First-principles data

Ti5MoFe6 (space group Immm), [100] axis strained uniaxially by +1.2%
functional: r²SCAN
remark: doubtful
density of states within about 0.4 eV of the Fermi level: 0.625 states/eV per atom
spin polarisation near the Fermi level: 47.70 %
largest spin moment on one atom: 1.218 μB

C12H8N2Te4 (space group P-1), 2 GPa
functional: rVV10
density of states within about 0.4 eV of the Fermi level: 0.097 states/eV per atom

Ti2HfVN4 (space group R3m)
functional: PET-OMat-S (machine-learned potential)
volume: 10.0 Å³ per atom

MnFe3PtPd (space group Pmm2)
functional: TM
remark: doubtful: the cells may be in different spin or electronic states, so their differences needn't come from the stated change
density of states within about 0.2 eV of the Fermi level: 0.838 states/eV per atom
spin polarisation near the Fermi level: -34.80 %
largest spin moment on one atom: 3.134 μB

CaRuCuSi2 (space group I-4m2), -1.5% biaxial strain in the (001) plane
functional: OFR2
volume: 15.9 Å³ per atom

Ta3VIr2 (space group Fmm2), same cell size and shape as Ta3VCo2
functional: r²SCAN
density of states within about 0.2 eV of the Fermi level: 0.658 states/eV per atom

YLuGe2O7 (space group C2)
functional: PBEsol
hole mass (harmonic mean over directions): 2.086 m_e

V2MoSe6 (space group P-6m2), [11-20] axis strained uniaxially by +1%
functional: r²SCAN+rVV10
volume: 21.4 Å³ per atom

MgZn2WN4 (space group I-42m)
functional: PET-MAD-S 1.6 (machine-learned potential)
volume: 12.3 Å³ per atom

NaCuIn2Se2Te2 (space group C2)
functional: LDA
volume: 29.1 Å³ per atom

FeS2 (space group Pnnm), on the lattice of FeSe2
functional: HSE06
calculated smallest direct gap: 2.726 eV

Hf3VFe4 (space group P4/mmm)
functional: r²SCAN
remark: doubtful
density of states within about 0.2 eV of the Fermi level: 0.595 states/eV per atom
spin polarisation near the Fermi level: 12.76 %
largest spin moment on one atom: 2.404 μB
orbital moment of the most magnetic element: 0.028 μB

CoFe7B4 (space group Amm2)
functional: PET-OMat-S (machine-learned potential)
formation energy: -0.30 eV per atom

Mg4La4Li3CdIn4 (space group P-43m)
functional: HSE06
density of states within about 0.4 eV of the Fermi level: 0.368 states/eV per atom
shear modulus (Hill average): 24.44 GPa
Young's modulus (Hill average): 61.91 GPa
elastic constant C11: 68.20 GPa
elastic constant C12: 32.23 GPa
elastic constant C44: 30.01 GPa

TiW2Mo4Al (space group R3m), [0001] axis strained uniaxially by -2%
functional: r²SCAN
density of states within about 0.4 eV of the Fermi level: 0.777 states/eV per atom
energy relative to the unstrained cell: 5.743 meV/atom
uniaxial stress, positive in tension: -5.846 GPa

NbW2S3Te3 (space group Cm), (100) plane strained biaxially by +2.4%
functional: r²SCAN
density of states within about 0.2 eV of the Fermi level: 0.348 states/eV per atom

Ni5Ag4 (space group I4/mmm)
functional: r²SCAN
volume: 13.6 Å³ per atom

RuCo2Ni (space group Cm), +0.75% [100]/[010] shear strain
functional: rSCAN
density of states within about 0.2 eV of the Fermi level: 1.045 states/eV per atom
mean Fermi velocity: 2.814 10⁵ m/s
spin polarisation near the Fermi level: -35.14 %
largest spin moment on one atom: 1.918 μB

Cd4SiGe3N8 (space group P-4)
functional: LAK
hole mass (harmonic mean over directions): 1.217 m_e

titanium digermanide (space group I4/mmm), same cell size and shape as MoGe2
functional: r²SCAN+SOC
density of states within about 0.2 eV of the Fermi level: 0.802 states/eV per atom
mean Fermi velocity: 4.711 10⁵ m/s

C25H20BrNO3 (space group P1), at 1.5 GPa
functional: rVV10
volume: 9.3 Å³ per atom
experiment: C25H20BrNO3 (P1) at ambient pressure: volume = 10.47 Å³/atom (123 K, diffraction)

BaPt2Si (space group P63/mmc)
functional: HSE06
calculated band gap: 0.00 eV

AlPO4 (space group P6222)
functional: LAK
electron effective mass: 0.53 electron masses

MgAl2SnO6 (space group P-3m1)
functional: rev-vdW-DF2
volume: 11.3 Å³ per atom

Pt4BSi (space group C2/m)
functional: r²SCAN-L
remark: doubtful: it includes the strain energy of another functional's geometry
formation energy: -0.39 eV per atom

MgZn4SSe4 (space group I-4m2)
functional: r²SCAN
formation energy: -0.98 eV per atom

Mn4GaPb3 (space group R3)
functional: SevenNet-l3i5 (machine-learned potential)
elastic constant C11: 28.04 GPa
elastic constant C12: 91.14 GPa
elastic constant C13: 32.66 GPa
elastic constant C33: 101.7 GPa
elastic constant C44: 4.73 GPa

TiRh2Al (space group P4/mmm)
functional: LAK
remark: doubtful: it includes the strain energy of another functional's geometry
formation energy: -0.96 eV per atom

iron(III) oxybromide (space group P2/c)
functional: r²SCAN+rVV10
calculated band gap: 1.28 eV

PbHg2Zn2Se5 (space group R3m)
functional: PBEsol
volume: 27.6 Å³ per atom

C5RuSe5 (space group C2/c)
functional: PBEsol
hole mass (harmonic mean over directions): 1.032 m_e

InGeP (space group P3m1), (0001) plane strained biaxially by +0.75%
functional: HSE06
lattice constant a: 4.142 Å
lattice constant c: 10.12 Å
density: 4.822 g/cm³
mean distance to the nearest neighbour: 2.473 Å
shortest distance from In to its first shell of neighbours: 2.529 Å
longest distance from In to its first shell of neighbours: 2.659 Å